Crystal; Space group; Case; Method; Computed band gap [eV]; observed
CaPb3I8; -; sheet, +1.5% biaxial strain in its plane; HSE06@PBE; 3.37; -
α-Si₃N₄; P31c; -2% biaxial strain in the (0001) plane; PBE; 5.01; unstrained Si3N4 (P31c): optical gap 5.6 eV (powder, diffuse reflectance edge)
HfTaSi; Pnma; -; SCAN; 0.00; -
NbPbSi₂Ge₄; Pm; -; r2SCAN; 0.00; -